Calculated properties

1. Cl1 O6 Pt1 Rb1 (P312, #149): r²SCAN0+SOC computed direct band gap 4.383 eV
2. hydrogen (H) (I4/mmm, #139), at 1 GPa: HISS computed direct band gap 11.69 eV [observed: H2 (P63/mmc) at ambient pressure: band gap 14.5 eV (vacuum-ultraviolet absorption)]
3. Hg1 Na2 Te2 (I4/mmm, #139): PBEsol computed direct band gap 1.307 eV
4. ordered Sr₀.₅Ca₀.₅S₀.₅Se₀.₅ (R3m, #160): HSE06 computed direct band gap 3.869 eV
5. Pb2 Sn1 Te4 Zn1 (R3m, #160): r2SCAN computed direct band gap 0.602 eV
6. AlN (Fm-3m), +1.6% uniaxial strain along [111], other dimensions held: PBE0 computed direct band gap 7.685 eV [observed: AlN (F-43m): smallest direct gap 5.93 eV (film, spectroscopic ellipsometry)]
7. Ga1 N4 Sc2 Y1 (R3m, #160), in the unit cell of Sc₂InGaN₄: r2SCAN computed direct band gap 1.752 eV
8. F6 I1 Na1 (R3̄, #148): r2SCAN computed direct band gap 4.603 eV
9. ordered RhBiSe₀.₇₅S₀.₂₅ (R3, #146), +1.6% [112̄0] uniaxial strain, lateral dimensions fixed: HISS+SOC computed direct band gap 1.174 eV, ΔE vs. the undeformed cell 3.296 meV atom⁻¹, axial stress under uniaxial loading (tensile positive) 3.206 GPa
10. Cd1 Sb2 (I4₁22, #98): HSE12s computed direct band gap 0.819 eV
11. B1 Hg2 Li1 Se4 (I4̄, #82): PBEsol computed direct band gap 0.827 eV
12. As1 B1 Si2 (I4̄2d, #122), biaxially strained by +1.5% in the (001) plane, cell otherwise fixed: HSE06 computed direct band gap 0.650 eV, ΔE vs. the undeformed cell 6.209 meV atom⁻¹, mean in-plane stress σ_∥ (positive = tensile) 3.982 GPa
13. LiGaSeS (I212121): DD-r²SCANH computed direct band gap 4.358 eV
14. Cu2ZnSnS4 (I-4), +1.2% biaxial strain in the (001) plane: r2SCAN computed direct band gap 0.418 eV
15. Pb1 Sn1 Te2 (Pmmn, #59): r2SCAN computed direct band gap 0.531 eV
16. As1 Ba1 O6 Sb1 (P312, #149), at 16 GPa: HSE06 computed direct band gap 5.837 eV
17. Ca2BiTaO6 (R-3): M11 computed direct band gap 8.589 eV
18. ZnSiP2 (P-4m2): HSE06 computed direct band gap 1.494 eV [observed: ZnSiP2 (chalcopyrite, I-42d): smallest direct gap 2.96 eV (298 K, at Gamma)]
19. Cl1 N3 Pb1 (P2₁/m, #11), +0.8% strain applied along the [001] axis: LAK computed direct band gap 3.478 eV
20. ordered Ga₀.₂Al₀.₈P (I4̄, #82), -0.8% (001) biaxial strain: SCAN computed direct band gap 2.306 eV
21. 1T-stannic sulfide, -1.5% (0001) biaxial strain: DD-r²SCANH computed direct band gap 3.030 eV [observed: unstrained SnS2 (CdI2 type (C6), P-3m1): smallest direct gap 2.88 eV (direct transition, optical absorption)]
22. Cd3 Se2 Te1 (C2, #5), in the unit cell of Hg₃Se₂Te: r2SCAN computed direct band gap 0.181 eV
23. Ge1 Mg1 O8 P2 (C2/m, #12): PBEsol+D3(BJ) computed direct band gap 3.692 eV
24. Hg1 Na2 Se2 (I4/mmm, #139), -0.8% (001) biaxial strain: MN15 computed direct band gap 3.601 eV
25. La1 O1 Se1 (I4/mmm, #139), in the unit cell of LaSO: PBEsol0 computed direct band gap 3.005 eV
26. beryllium peroxide (BeO₂) (Pa3̄, #205): LDA computed direct band gap 4.251 eV
27. Ge1 I1 Na1 O6 (P312, #149), -3% (0001) biaxial strain: HSE06 computed direct band gap 5.441 eV, ΔE vs. the undeformed cell 25.56 meV atom⁻¹, mean in-plane stress σ_∥ (positive = tensile) -11.15 GPa
28. Ba1 Be1 O4 Si1 (Cm, #8): DD-PBE0 computed direct band gap 7.907 eV
29. Pb4 Se2 Sn1 Te3 (R3m, #160): HSE06 computed direct band gap 0.620 eV
30. Al2 Cd2 Se5 (P3̄m1, #164): rVV10 (remark: doubtful: the gap is so narrow that the bands may be crossed or inverted) computed direct band gap 0.131 eV
31. O4 Pd1 Sr2 (Cmmm, #65): M06-SX computed direct band gap 3.275 eV
32. Br2 Cl1 In2 K1 (I4/mmm, #139): r2SCAN computed direct band gap 1.891 eV